Calculated properties

When Mg3BN3 [P4/mmm] (-2% biaxial strain in the (001) plane) is calculated with DFT (LDA), the mean atomic volume is 10.0 Å³ per atom. Measurements on unstrained Mg3BN3 (P63/mmc) find a volume of 12.46 Å³/atom (diffraction).
When Sc4As3S [Cmmm, No. 65] is calculated with DFT-r2SCAN, the mean atomic volume is 19.8 Å³ per atom.
We ran DFT-PBEsol on Pd3Sn [Fm-3m, No. 225] and found that its mean atomic volume is 15.8 Å³ per atom. In the lab, Pd3Sn (Pm-3m) shows a volume of 15.71 Å³/atom (diffraction).
When SrPd2In [R-3m, No. 166] is calculated with DFT-r2SCAN, the mean atomic volume is 24.1 Å³ per atom.